First-principles data

When a sheet of CoC<sub>2</sub>N<sub>2</sub>S<sub>2</sub> is calculated with DFT-LDA, the maximum spin magnetic moment on a single atom is 0.701 μB. When MoReS<sub>3</sub>Se (P3m1) (under biaxial strain of +3.6% in the (0001) plane) is calculated with GGA-PBE, the maximum spin magnetic moment on a single atom is 0.482 μB. We ran DFT-LDA on FeBr3 (R-3) and found that its maximum spin magnetic moment on a single atom is 3.672 μB. Experimentally, it has an ordered moment of 4.9 μB (single crystal, for Fe, 4.8 K, single-crystal neutron diffraction). We ran PBE+U on Sr2NiTeO6 (I4/m) (remark: not the ground state) and found that its maximum spin magnetic moment on a single atom is 1.827 μB. When CsCoNO4 (Pna21) is calculated with PBE+U, the maximum spin magnetic moment on a single atom is 2.660 μB. When Na<sub>2</sub>Cu<sub>2</sub>TeO<sub>6</sub> (C2/m) (uniaxially strained by +1.5% along [001]) is calculated with GGA-PBEsol, the maximum spin magnetic moment on a single atom is 0.543 μB, the energy relative to the unstrained structure is 0.814 meV per atom and the uniaxial normal stress (compression negative) is 1.404 GPa. When TiCl<sub>2</sub> (Fm-3m) is calculated with GGA-PBEsol, the maximum spin magnetic moment on a single atom is 1.548 μB. We ran optB88-vdW on AuMnV2O7 (C2) and found that its maximum spin magnetic moment on a single atom is 3.480 μB. When CoNi<sub>3</sub>O<sub>4</sub> (Cmmm) (uniaxially strained by +1% along [001]) is calculated with HSEsol, the maximum spin magnetic moment on a single atom is 2.626 μB. When a sheet of NiCl<sub>2</sub> (in-plane ε<sub>xx</sub> = ε<sub>yy</sub> = +1.2%) is calculated with HSE, the maximum spin magnetic moment on a single atom is 1.593 μB. When TiCrO<sub>3</sub> (R3c) is calculated with DFT-LDA, the maximum spin magnetic moment on a single atom is 2.174 μB. When FeScO<sub>3</sub> (R32) is calculated with PBEsol+U, the maximum spin magnetic moment on a single atom is 4.218 μB. Experimentally, FeScO3 (R3c) has an ordered moment of 3.71 μB (for Fe, 5 K, neutron powder diffraction).